formula, space group, theory, volume [Å3/atom], measured
Fe(OH)₂F, No. 20, DFT (r2SCAN), 10.6, -
SrAu2Sn2, P4/nmm, DFT (r2SCAN), 25.2, -
LiV₂O₄, No. 74, r2SCAN+U, 10.1, "LiV2O4 (Fd-3m): volume = 10.00 Å³/atom (295 K, diffraction)"
Al2CrO4, Imma, DFT (r2SCAN), 9.7, -